{"formula": "fluorite-type PtAl2", "sg": "Fm-3m", "xc": "PBEsol", "lattice constant a [Å]": 5.896, "measured": "a = 5.922 Å (cubic)"}
{"formula": "CuGaSeTe", "sg": "Cc, no. 9", "xc": "PBEsol", "calculated smallest direct gap [eV]": 0.224, "measured": "CuGaSeTe (I-42d): band gap = 1.4 eV (film, optical transmittance and reflectance)"}
{"formula": "TaNbN2", "sg": "P-6m2", "xc": "LDA", "remark": "doubtful: it includes the strain energy of another functional's geometry", "formation energy [eV/atom]": -1.75}
{"formula": "monoclinic ZrO2", "sg": "P21/c, no. 14", "case": "(0 1 0) slab, 7.9-Å-thick slab", "xc": "PBE", "electron affinity [eV]": 1.69, "measured": "ZrO2 (phase not stated): electron affinity = 2.4 eV"}
{"formula": "Si2GeN4", "sg": "P21/m, no. 11", "case": "(0 1 0) slab, 7.5-Å-thick slab", "xc": "PBE", "ionization potential [eV]": 5.82}
{"formula": "Sb2Te3", "sg": "R-3m, no. 166", "case": "ultrathin sheet, 1 layer thick", "xc": "LDA", "calculated band gap [eV]": 0.67, "measured": "bulk Sb2Te3 (rhombohedral, R-3m): band gap = 0.3 eV"}
{"formula": "SnPtS2TeSe", "case": "ultrathin sheet", "xc": "PBEsol", "electron affinity [eV]": 4.67}
{"formula": "Li4Ca4SbPAs2", "sg": "Fmm2, no. 42", "xc": "PET-OMAD-S (machine-learned potential)", "remark": "doubtful: the cell and its end members may not have kept one structure", "energy of mixing from Li2Ca2PAs and Li2Ca2SbAs in the Pmm2 structure [meV/atom]": 10.50}
{"formula": "CaFCl", "sg": "P63/mmc", "case": "(11-20) surface, 5.9 Å film", "xc": "HSE06@PBE", "calculated smallest direct gap [eV]": 6.404}
{"formula": "PdSeO3", "sg": "P21/m", "xc": "GLLB-SC", "remark": "doubtful", "electron effective mass [m_e]": 3.92}
{"formula": "GeBiSbTe4", "sg": "Cm, no. 8", "case": "ultrathin sheet, 2-layer", "xc": "LDA", "remark": "doubtful", "work function [eV]": 5.42}
{"formula": "C14 Mg2Y", "case": "(10-10) slab, 15.6-Å-thick slab", "xc": "r²SCAN", "work function [eV]": 3.41}
{"formula": "chalcopyrite CuGaSe2", "case": "(1 1 0) slab, 5.9-Å-thick slab", "xc": "vdW-DF2", "ionization potential [eV]": 5.52}
{"formula": "Co2PtNiAl4", "sg": "P4/mmm, no. 123", "case": "(1 1 0) slab, 8.0-Å-thick slab", "xc": "PBEsol", "mean distance to the nearest neighbour [Å]": 2.446, "distance between the film's outermost nuclei [Å]": 6.357, "shortest distance between two atoms [Å]": 2.361}
{"formula": "Hf3AlC", "sg": "Cmcm, no. 63", "xc": "PBEsol", "density [g/cm³]": 11.24, "mean distance to the nearest neighbour [Å]": 2.380, "lattice constant a [Å]": 3.326, "lattice constant b [Å]": 11.38, "lattice constant c [Å]": 8.964, "mean distance from C to its 6 nearest neighbours [Å]": 2.261}
{"formula": "ZnGePAs", "sg": "R3m, no. 160", "case": "(11-20) slab, 7.8-Å-thick slab", "xc": "PBEsol", "mean distance to the nearest neighbour [Å]": 2.316, "distance between the film's outermost nuclei [Å]": 6.558, "shortest distance between two atoms [Å]": 2.225}